Simulation summary

Within PET-MAD-S 1.6 (machine-learned potential), Si4CSn3 (P-4m2) is found to have a V/N of 22.1 A^3/atom. Experiment gives Pt3Ag (Pm-3m) a volume of 14.83 Å³/atom (diffraction). Within r²SCAN, rhombohedral Pt3Ag (R-3m) is found to have a V/N of 15.7 A^3/atom. Within SevenNet-0 (machine-learned potential), orthorhombic CrMoAs2 (Pmc2_1) is found to have a V/N of 15.9 A^3/atom. monoclinic RuTeSe (P2/m) was studied in PBEsol, where its V/N equals 20.3 A^3/atom.